First-principles data

Compound & Space group & Theory & Result & expt. \\
\hline
ordered CaZnSi0.5Ge0.5 & P-6m2 & r²SCAN & elastic constant C33 70.44 GPa; elastic constant C44 39.53 GPa; Poisson's ratio (Hill average) 0.185; longitudinal speed of sound in a polycrystal 5.492 km/s; transverse speed of sound in a polycrystal 3.415 km/s; elastic Debye temperature 403.8 K & - \\
Pt3Li2 & P-3m1 & PBEsol & elastic constant C33 196.1 GPa; elastic constant C44 25.01 GPa; Drude plasma energy (mean over directions) 7.224 eV; Drude plasma energy (in the basal plane) 8.817 eV; Drude plasma energy (along c) 1.047 eV; resistivity times mean free path, ρλ (mean over directions) 8.817 10⁻¹⁶ Ω m² & - \\
YVSe4 & I41/amd & PBEsol & elastic constant C33 105.6 GPa; elastic constant C44 18.11 GPa; Poisson's ratio (Hill average) 0.360; longitudinal speed of sound in a polycrystal 3.929 km/s; transverse speed of sound in a polycrystal 1.839 km/s; elastic Debye temperature 206.1 K & - \\
Hf4Si2CN & P-3m1 & PBEsol & elastic constant C33 323.4 GPa; elastic constant C44 146.2 GPa; Poisson's ratio (Hill average) 0.243; longitudinal speed of sound in a polycrystal 5.459 km/s; transverse speed of sound in a polycrystal 3.179 km/s; elastic Debye temperature 427.4 K & - \\
RaCd2Sb2 & P-3m1 & PBEsol & elastic constant C33 66.34 GPa; elastic constant C44 7.00 GPa; Poisson's ratio (Hill average) 0.343; longitudinal speed of sound in a polycrystal 2.903 km/s; transverse speed of sound in a polycrystal 1.419 km/s; elastic Debye temperature 148.4 K & - \\
ordered In0.5Al0.5P0.5As0.5 & P3m1 & r²SCAN & elastic constant C33 151.7 GPa; elastic constant C44 30.84 GPa; Poisson's ratio (Hill average) 0.275; Vickers hardness (empirical estimate) 5.759 GPa; longitudinal speed of sound in a polycrystal 5.384 km/s; transverse speed of sound in a polycrystal 2.999 km/s & - \\
ordered YOBr0.5I0.5 & P4mm & LDA & elastic constant C33 29.71 GPa; elastic constant C44 16.21 GPa; Poisson's ratio (Hill average) 0.217 & - \\
MoP & P-6m2 & PBEsol & elastic constant C33 517.6 GPa; elastic constant C44 183.7 GPa; Poisson's ratio (Hill average) 0.247; longitudinal speed of sound in a polycrystal 7.610 km/s; transverse speed of sound in a polycrystal 4.412 km/s; elastic Debye temperature 602.8 K & Debye temperature 573 K (hexagonal WC-type, single crystal, calorimetric, specific heat) \\
TaTi2Ru3 & P4/mmm & PBEsol & elastic constant C33 402.5 GPa; elastic constant C44 95.83 GPa; Poisson's ratio (Hill average) 0.315; longitudinal speed of sound in a polycrystal 5.884 km/s; transverse speed of sound in a polycrystal 3.057 km/s; elastic Debye temperature 417.0 K & - \\
Ti2CoAl3 & R-3m & PBEsol & elastic constant C33 276.5 GPa; elastic constant C44 104.0 GPa; Poisson's ratio (Hill average) 0.215; longitudinal speed of sound in a polycrystal 7.790 km/s; transverse speed of sound in a polycrystal 4.691 km/s; elastic Debye temperature 634.2 K & - \\
ZnSc4Zr & P4/mmm & PBEsol & elastic constant C33 94.47 GPa; elastic constant C44 53.63 GPa; Drude plasma energy (mean over directions) 2.906 eV; Drude plasma energy (in the basal plane) 2.998 eV; Drude plasma energy (along c) 2.713 eV; resistivity times mean free path, ρλ (mean over directions) 16.48 10⁻¹⁶ Ω m² & - \\
KMgBiBr6 & P312 & PBEsol & elastic constant C33 10.88 GPa; elastic constant C44 5.78 GPa; Poisson's ratio (Hill average) 0.317; longitudinal speed of sound in a polycrystal 2.262 km/s; transverse speed of sound in a polycrystal 1.172 km/s; elastic Debye temperature 119.6 K & - \\